DFT (r2SCAN) run on AgPbO3 (Im-3) finished: V/N = 13.5 A^3/atom
r2SCAN+rVV10 run on PrNdN2 (R-3m) finished: V/N = 17.3 A^3/atom
DFT (PBE) run on ordered AgTe0.625Se0.375 (No. 1) finished: V/N = 26.4 A^3/atom
DFT (PBE) run on Ga7 Zn1 Zr2 (No. 44), spin polarization neglected finished: V/N = 18.0 A^3/atom
DFT (r2SCAN) run on germania (No. 82) finished: V/N = 22.6 A^3/atom; vs lab value: GeO2 (P42/mnm): volume = 9.22 Å³/atom (diffraction)
DFT (PBE) run on KVCl3 (P63/mmc) finished: V/N = 25.5 A^3/atom
DFT (r2SCAN) run on TiCrB4 (Pbam) finished: V/N = 8.4 A^3/atom
DFT (r2SCAN) run on CaY2Al3Si3 (P-62m) finished: V/N = 20.7 A^3/atom
DFT (r2SCAN) run on Be1 Cd2 Li3 P3 (No. 9) finished: V/N = 16.7 A^3/atom
hybrid DFT (HSE06) run on Ge3 Mn2 O8 (No. 166) finished: V/N = 10.7 A^3/atom
DFT (r2SCAN) run on Gd1 P1 Pt1 (No. 187) finished: V/N = 19.4 A^3/atom
r2SCAN+rVV10 run on BaAuTeF (Cmme) finished: V/N = 25.8 A^3/atom
DFT (r2SCAN) run on monoclinic silicon arsenide finished: V/N = 24.1 A^3/atom
DFT (r2SCAN) run on Ca1 Fe1 N1 (No. 131) finished: V/N = 15.6 A^3/atom
DFT (r2SCAN) run on Rb(ClO4)Ne (P63mc) finished: V/N = 17.8 A^3/atom
r2SCAN+rVV10 run on Bi1 C6 Pt1 Te1 (No. 156) finished: V/N = 16.2 A^3/atom
DFT (r2SCAN) run on Br1 Cr1 Mn1 Se2 (No. 62) finished: V/N = 22.7 A^3/atom
DFT (r2SCAN) run on Hg6 Si2 Sm7 (No. 10) finished: V/N = 25.6 A^3/atom
DFT (r2SCAN) run on Hf2TiB6 (P6/mmm) finished: V/N = 9.4 A^3/atom
DFT (PBEsol) run on Ni5SnSi4 (Cmc21) finished: V/N = 12.9 A^3/atom
DFT (PBE) run on Au6 Gd1 Si2 (No. 123) finished: V/N = 18.5 A^3/atom
r2SCAN+rVV10 run on Bi1 Eu1 Li1 (No. 62) finished: V/N = 27.1 A^3/atom
DFT (r2SCAN) run on Tl2PdF4 (P4/mmm) finished: V/N = 20.6 A^3/atom
DFT (r2SCAN) run on Eu4 In1 Li1 N2 (No. 187) finished: V/N = 24.7 A^3/atom
r2SCAN+U run on quadruple perovskite SrCu3Fe4O12 (Im-3) finished: V/N = 10.1 A^3/atom
DFT (PBE) run on MgTiNi2Sb2 (P-4m2) finished: V/N = 18.1 A^3/atom
DFT (PBE) run on Cs5 I1 Mn1 S3 (No. 1) finished: V/N = 48.2 A^3/atom
hybrid DFT (HSE06) run on anticotunnite lithium sulfide finished: V/N = 14.2 A^3/atom; vs lab value: Li2S (Fm-3m): volume = 15.62 Å³/atom (diffraction)
r2SCAN+rVV10 run on K1 La1 O6 Ti2 (No. 123) finished: V/N = 11.8 A^3/atom
DFT (PBE) run on Ni1 Pd2 (No. 140) finished: V/N = 14.3 A^3/atom
DFT (r2SCAN) run on VO (P63/mmc) finished: V/N = 9.8 A^3/atom; vs lab value: VO (Fm-3m): volume = 8.74 Å³/atom (diffraction)
vdW-DF-cx run on SmSCl (Pmmn) finished: V/N = 27.4 A^3/atom